PBEsol predicts that Pb$_{2}$ZrRuO$_{6}$ (P4mm) (external pressure of 7.5 GPa) (remark: doubtful) has a maximum spin magnetic moment on a single atom of 0.639 μB.

PBE gives ZrMn$_{4}$In$_{8}$ (I4/mmm) a maximum spin magnetic moment on a single atom of 3.110 μB.

PBE predicts that CeNO$_{4}$ (Cmcm) (+1.5% [100] uniaxial strain) has a maximum spin magnetic moment on a single atom of 0.557 μB, a ΔE vs. the undeformed cell of 0.454 meV/atom and an applied uniaxial stress (σ > 0 for tension) of 0.789 GPa.

PBE predicts that CoZn$_{2}$O$_{3}$ (Cmc2$_{1}$) (ferromagnetic) has a maximum spin magnetic moment on a single atom of 2.529 μB.

PBE gives YCr$_{4}$Mn$_{4}$Fe$_{4}$ (I4/mmm) a maximum spin magnetic moment on a single atom of 1.250 μB.

r2SCAN predicts that Li$_{4}$Nb$_{3}$Mn$_{3}$Te$_{2}$O$_{16}$ (Cm) (+2.4% [010] uniaxial strain) (remark: not the ground state) has a maximum spin magnetic moment on a single atom of 4.095 μB, a ΔE vs. the undeformed cell of 3.600 meV/atom and an applied uniaxial stress (σ > 0 for tension) of 3.765 GPa.

r2SCAN gives hexagonal Gd2O3 (P-3m1) a maximum spin magnetic moment on a single atom of 6.750 μB.

HSE06 predicts that CdMnTe2 (P4/mmm) (remark: not the ground state) has a maximum spin magnetic moment on a single atom of 4.559 μB.

Experimentally, unstrained Ce2SnS5 (Pbam) has an ordered moment of 1.15 μB (for Ce, in the basal plane, 1.8 K, SQUID magnetometry). LDA predicts that Ce$_{2}$SnS$_{5}$ (Pbam) ((100)-plane biaxial strain: -0.5%) has a maximum spin magnetic moment on a single atom of 0.617 μB, a ΔE vs. the undeformed cell of 0.623 meV/atom and a half-trace of the in-plane stress tensor (compression negative) of -0.819 GPa.

r2SCAN gives Y2MnFeO6 (P21/c) a maximum spin magnetic moment on a single atom of 4.030 μB.

PBE+U predicts that Sr9Mg2Gd2Si10 (C2/m) has a maximum spin magnetic moment on a single atom of 7.060 μB.

Measurements on unstrained MnS (α, Fm-3m) find an ordered moment of 5 μB (for Mn, low temperature, neutron diffraction). HSE06 predicts that MnS (manganese(II) sulfide) (I$\bar{4}$m2) ((001)-plane biaxial strain: -2%) has a maximum spin magnetic moment on a single atom of 4.362 μB.

PBEsol gives CoTiF6 (P4/mmm) (P4/mmm order with 67% unlike pairs) a maximum spin magnetic moment on a single atom of 2.554 μB and a configurational energy (Fm$\bar{3}$m ordering taken as zero) of 22.39 meV/atom.

PBE gives ScCrGe (Pnma) a maximum spin magnetic moment on a single atom of 1.960 μB.

HSEsol predicts that CuMn$_{2}$S$_{4}$ (Fd$\bar{3}$m) (external pressure of 1.5 GPa) has a maximum spin magnetic moment on a single atom of 3.884 μB.

As measured, V2O3 (Ia-3) has an ordered moment of 0.71 μB (cubic bixbyite, for V, 4 K, neutron powder diffraction). HSEsol gives bixbyite vanadium(III) oxide a maximum spin magnetic moment on a single atom of 1.600 μB.